r²SCAN gives Cr3Si-type Mo3Pt (at 20 gigapascals) a V/N of 14.6 Å3/atom. As measured, Mo3Pt (Pm-3n) at ambient pressure has a volume of 15.50 Å³/atom (diffraction). SG4 predicts that rhombohedral sodium lithium tantalum oxide NaLiTa2O6 [R3, #146] (ordered, space group R3, 23% unlike pairs) has a V/N of 12.3 Å3/atom. r²SCAN gives cubic PdAgZnAl intermetallic [P-43m, #215] a V/N of 14.9 Å3/atom. SevenNet-l3i5 (machine-learned potential) predicts that Ba3Ti2O7 [Imm2] has a V/N of 14.9 Å3/atom.